* orthorhombic C₂Cl₄N₃P (Cmcm, No. 63), (001) biaxial strain, ε = +1%: r2SCAN+D3(BJ) theoretical energy gap 4.01 eV
* monoclinic SrGaTaO₅ (C2/c, No. 15): DD-RSH-CAM theoretical energy gap 6.54 eV
* orthorhombic La₂O₂Cl₅ (Cmmm, No. 65): HSE06 hybrid DFT theoretical energy gap 0.00 eV
* body-centered cubic vanadium: rSCAN theoretical energy gap 0.00 eV [expt.: band gap 0 eV (a metal, no gap)]
* monoclinic C₂₂H₁₈N₄O₆S₂ (P2₁/c, No. 14), +0.5% strain applied along the [100] axis: HSE06+D3 theoretical energy gap 2.10 eV
* monoclinic PtCu₂Al₄ (C2/m, No. 12), with the lattice vectors of CoCu₂Al₄: HSE06 hybrid DFT theoretical energy gap 0.00 eV
* monoclinic TaPtS₄ (P2/m, No. 10), at a pressure of 1 GPa: vdW-DF-cx theoretical energy gap 0.00 eV
* fluorite zirconia: DD-r2SCANH theoretical energy gap 5.46 eV [expt.: band gap 5.8 eV (cubic fluorite, indirect)]